Measurements on Cs2Ag2TiS4 (P42/mcm) find a band gap of 2.44 eV (optical absorption). Cs2Ag2TiS4 (P42/mcm) (on the r2SCAN+rVV10 structure) was studied in PBEsol-1/2, where its calculated Eg equals 2.6 eV.
In the lab, ZnGa2S4 (I-4) shows a = 5.274, c = 10.44 Å (defect chalcopyrite, 298 K, structure assignment uncertain). Within HSE06, defect chalcopyrite zinc gallium sulfide (I-4) is found to have a cell length a of 5.348 angstrom and a c of 10.415 angstrom.
In experiments on Sc2Al (P63/mmc), a = 4.888, c = 6.166 Å (Ni2In type, powder, X-ray diffraction). Sc2Al (P63/mmc) was studied in r2SCAN+rVV10, where its cell length a equals 4.879 angstrom and its c equals 6.149 angstrom.
Experiment gives TiCoSb (F-43m) a = 5.883 Å (C1b half-Heusler, X-ray powder diffraction). half-Heusler TiCoSb (F-43m) was studied in MS2, where its cell length a equals 5.834 angstrom.
cubic Laves phase TmPt2 was studied in vdW-DF2, where its E_f equals -1.1 eV/atom.
gurimite (barium orthovanadate) was studied in PET-OMat, harmonic, on a structure that the potential relaxed and DFT didn't (remark: without LO-TO splitting), where its highest-frequency Γ mode without LO–TO splitting equals 837 cm^-1.
Within revPBE+D3, Ce6Si4S17 (P-1) is found to have a m_spin(Ce) of 1.00 μ_B.
inverse spinel magnesium thioindate (Imma) was studied in PBE0, where its calculated Eg equals 2.7 eV.
tantalum(V) chloride (TaCl5) (C2/m) was studied in r2SCANh, where its cell length a equals 18.939 angstrom, its b lattice parameter equals 18.126 angstrom, its c equals 6.038 angstrom and its lattice angle β equals 90.62 deg.
Measurements on ZrSnS3 (Pnma) find a volume of 23.63 Å³/atom (295 K, diffraction). ZrSnS3 (Pnma) was studied in PBEsol, where its atomic volume equals 23 Å³/atom.
Experiment gives SmAlO3 (Pnma) a bulk modulus of 198 GPa (perovskite, isotropic aggregate). Within LDA, samarium orthoaluminate perovskite is found to have an incompressibility of 206 GPa.
Experiment gives InNbO4 (P2/c) a = 4.836, b = 5.771, c = 5.144 Å (powder X-ray diffraction, on the paper's own axes). indium orthoniobate (InNbO4) (P2/c) was studied in BLYP, where its cell length a equals 4.930 angstrom, its b lattice parameter equals 5.946 angstrom, its c equals 5.259 angstrom and its lattice angle β equals 91.04 deg.
As measured, CoFe2O4 (Fd-3m) has a Poisson's ratio of 0.307 (polycrystal, 95% dense, ultrasonic longitudinal and transverse speeds). Within RPBE, inverse spinel cobalt ferrite (Imma) is found to have a G_iso of 55.2 GPa, an isotropic Young's modulus of 148 GPa and an orientation-averaged Poisson's ratio of 0.344.
Within r2SCANh, YCo3B2 (P6/mmm) is found to have an E_f of -0.3 eV/atom.
Experimentally, ScF3 (Pm-3m) has a formation enthalpy of -1658 kJ/mol (298 K). scandium trifluoride (ScF3) (Pm-3m) was studied in HSE06+D3, where its E_f equals -4.2 eV/atom.
In experiments on NiWO4 (P2/c), a = 4.599, b = 5.664 Å (monoclinic wolframite, 300 K, powder XRD, on the paper's own axes). Within B3LYP, wolframite nickel(II) tungstate is found to have a cell length a of 4.646 angstrom, a b lattice parameter of 5.733 angstrom, a c of 4.952 angstrom and a lattice angle β of 90.07 deg.
Experimentally, KMo3O9 (C2/m) has a volume of 13.59 Å³/atom (diffraction). Within r2SCAN0, potassium red bronze (KMo3O9) is found to have an atomic volume of 14 Å³/atom.
When Zn2GeO4 (R-3) is measured, the volume is 13.41 Å³/atom (diffraction). Within PBE, rhombohedral zinc orthogermanate is found to have an atomic volume of 14 Å³/atom.
When Fe (Im-3m) is measured, the bulk modulus is 168.3 GPa (isothermal). Within LDA, bcc elemental iron (Im-3m) is found to have an incompressibility of 252 GPa.
When CuBr (F-43m) is measured, the highest zone-centre phonon is 135 cm⁻¹ (77 K, inelastic neutron scattering). gamma-CuBr (F-43m) was studied in LAK (remark: without LO-TO splitting), where its highest-frequency Γ mode without LO–TO splitting equals 116 cm^-1.
As measured, CuInS2 (I-42d) has a = 5.528, c = 11.08 Å (chalcopyrite, 298 K). chalcopyrite copper indium disulfide (I-42d) was studied in r²SCAN, where its c equals 11.119 angstrom.
Experimentally, Co2FeGa (Fm-3m) has a formation enthalpy of -103 kJ/mol (give or take 0.027, at 298 K, by direct synthesis calorimetry). Within r²SCAN, Heusler Co2FeGa is found to have an E_f of -0.3 eV/atom.
In experiments on Cu2SnS3 (Cc), a = 6.653, b = 11.537, c = 6.665 Å (single crystal, single-crystal X-ray diffraction, on the paper's own axes). monoclinic dicopper tin trisulfide was studied in HSE06, where its cell length a equals 6.679 angstrom, its b lattice parameter equals 11.583 angstrom, its c equals 6.696 angstrom and its lattice angle β equals 109.45 deg.
Experimentally, SbSBr (Pnma) has an optical gap of 2.22 eV (optical absorption). SbSBr (Pnma) (on the r2SCAN+rVV10 structure) was studied in B3LYP (remark: it relaxed far from the starting structure), where its calculated smallest direct gap equals 3.00 eV.
Experiment gives EuSe2 (I4/mcm) a = 6.396, c = 7.859 Å (tetragonal, single crystal, 273 K, single-crystal X-ray diffraction). europium diselenide (EuSe2) (I4/mcm) was studied in BEEF-vdW, where its cell length a equals 6.467 angstrom and its c equals 7.848 angstrom.
In experiments on Cd (P63/mmc), the shear modulus is 24.1 GPa, the Young's modulus is 55 GPa (298 K), the Poisson's ratio is 0.3 (isotropic), the C11 is 114.5 GPa (hexagonal, single crystal, 300 K), the C12 is 39.5 GPa (single crystal, 300 K) and the C13 is 39.9 GPa (hexagonal, single crystal, 300 K). Within r²SCAN, hcp cadmium metal (P63/mmc) is found to have a G_iso of 23.2 GPa, an isotropic Young's modulus of 60.1 GPa, an orientation-averaged Poisson's ratio of 0.298, an elastic stiffness constant C11 of 126 GPa, an elastic stiffness constant C12 of 48.3 GPa and an elastic stiffness constant C13 of 33.9 GPa.
When ScNi2 (Fd-3m) is measured, the formation enthalpy is -129 kJ/mol (powder, direct synthesis calorimetry). Within PBEsol, cubic Laves phase ScNi2 is found to have an E_f of -0.5 eV/atom.
In the lab, Ba4Ru3O10 (Cmce) shows a = 5.774 Å (single crystal, 300 K, single-crystal X-ray diffraction, on the paper's own axes). Within revTPSS, Ba4Ru3O10 (Cmce) is found to have a cell length a of 5.779 angstrom, a b lattice parameter of 13.236 angstrom and a c of 13.054 angstrom.
HoCoO3 (Pnma) (on the r2SCAN+U structure) was studied in HSE06 (remark: 4f levels left out), where its calculated Eg equals 3.2 eV.
When WO2 (P21/c) is measured, the volume is 11.09 Å³/atom (diffraction). monoclinic tungsten(IV) oxide (P21/c) was studied in PBEsol, where its atomic volume equals 11 Å³/atom.
In experiments on Lu (P63/mmc), the longitudinal speed of sound is 2.765 km/s (293 K), the transverse speed of sound is 1.574 km/s (293 K) and the Debye temperature is 166 K (298 K). Within RPBE, hcp lutecium is found to have a longitudinal sound speed of 2.92 km/s, a transverse sound velocity of 1.74 km/s and a Debye temperature of 183 K.
When YbS (Fm-3m) is measured, a = 5.696 Å (cubic). rocksalt ytterbium(II) sulfide was studied in rev-vdW-DF2, where its cell length a equals 5.528 angstrom.